PBEsol gives L10 iron platinum (P4/mmm) (+3% strain applied along the [100] axis) a volume of 13.6 Å3/atom. In the lab, unstrained FePt (P4/mmm) shows a volume of 13.70 Å³/atom (diffraction).
PBEsol predicts that BiAsO₄ (bismuth(III) arsenate) (Pbcn) has a theoretical lowest direct band-gap energy E_dir of 2.999 eV.
MACE-MPA-0 (machine-learned potential) gives Cd3N2 (P63/mmc) (remark: without LO-TO splitting) an ω_max(Γ) of 435 1/cm.
HSE06+BSE gives spinel cadmium aluminate a n(589 nm) with excitonic effects of 1.872.